RhIrO₄ (Cmmm, no. 65) (under biaxial strain of -2% in the (100) plane) was studied in GGA-PBE, where its calculated E_gap equals 0.00 eV.
MnFe₂Si (R-3m, no. 166) (under biaxial strain of -3% in the (11-20) plane) was studied in CHGNet 0.3.0 (machine-learned potential), where its total energy per atom referenced to zero strain equals 16.25 meV atom⁻¹ and its half-trace of the in-plane stress tensor (compression negative) equals -8.840 GPa.
ScMnGa3 (P4/mmm) was studied in GGA-PBE, where its unit-cell edge length a equals 6.224 Å and its lattice constant c equals 6.356 Å.
A-type Y2O3 (P-3m1) (at 2.5 GPa) was studied in GGA-PBE, where its calculated E_gap equals 4.19 eV. As measured, Y2O3 (Ia-3) at ambient pressure has a band gap of 5.6 eV (approximate).
ordered In₀.₅Ga₀.₅N (P3m1, no. 156) was studied in GGA-PBE, where its formation energy per atom equals -0.09 eV atom⁻¹.
ordered MnPS₁.₅Se₁.₅ (R3, no. 146) (under biaxial strain of +1% in the (0001) plane, other dimensions fixed) was studied in r2SCAN+rVV10, where its maximum site-projected spin moment equals 4.391 μ_B, its total energy per atom referenced to zero strain equals 1.760 meV atom⁻¹ and its half-trace of the in-plane stress tensor (compression negative) equals 1.296 GPa. As measured, unstrained MnPS1.5Se1.5 (alloy, layered rhombohedral, MnPSe3 type, R-3) has an ordered moment of 4.37 μB (for Mn, 15 K, neutron magnetic PDF).
Within GGA-PBE, In2S3 (R-3c) (remark: without LO-TO splitting) is found to have a maximum zone-center phonon frequency (no LO-TO splitting) of 317 1/cm. In the lab, In2S3 (beta, I41/amd) shows a highest zone-centre phonon of 368 cm⁻¹ (300 K, Raman).
LaMnCo (Imma, no. 74) (under biaxial strain of +1.5% in the (001) plane) was studied in GGA-PBE, where its magnetization M equals 1.06 μB per atom.
Within r²SCAN, C40 HfSn₂ is found to have a unit-cell edge length a of 5.512 Å, a lattice constant c of 7.623 Å, a theoretical density of 10.33 g/cm3, an average nearest-neighbor distance ⟨d_NN⟩ of 2.997 Å, a distance from tin to the closest atom in its first coordination shell of 2.997 Å and a first-shell Sn bond distance (max.) of 3.193 Å. In experiments on HfSn2 (P6222), a = 5.487, c = 7.625 Å.
Ta₄NbHfC₄ (C2/m, no. 12) was studied in GGA-PBE, where its ⟨d_NN⟩ (Hf site, 6-fold coordination) equals 2.294 Å.
NiFe (R-3m, no. 166) was studied in WC, where its magnetization M equals 1.58 μB per atom. Experiment gives Fe0.5Ni0.5 (alloy, Fm-3m) a saturation moment per atom of 1.56 μB (single crystal, 300 K, disordered, volume magnetization).
Within AM05, KGeI2Br (P4/mmm) is found to have an incompressibility of 22 GPa.
Within GGA-PBEsol, PdNiSi (F-43m, no. 216) is found to have a theoretical density of 7.594 g/cm3, an average nearest-neighbor distance ⟨d_NN⟩ of 2.394 Å, a unit-cell edge length a of 5.529 Å and a ⟨d_NN⟩ (Pd site, 4-fold coordination) of 2.394 Å.
LiNbS₃ (R3c, no. 161) (under biaxial strain of +1.5% in the (0001) plane, other dimensions fixed) was studied in GGA-PBE, where its harmonic average of the effective mass of holes over crystal directions equals 0.833 m_e, its total energy per atom referenced to zero strain equals 2.456 meV atom⁻¹ and its half-trace of the in-plane stress tensor (compression negative) equals 1.587 GPa.
AlYLu₂O₆ (R32, no. 155) was studied in GGA-PBEsol, where its formation energy per atom equals -3.35 eV atom⁻¹.
europium telluride (EuTe) (Fm-3m, no. 225) (uniaxially strained by -2% along [111]) was studied in GGA-PBEsol, where its calculated E_gap equals 0.00 eV. Experiment gives unstrained EuTe (NaCl type, Fm-3m) a band gap of 2.0 eV (4f to 5d(t2g) conduction band).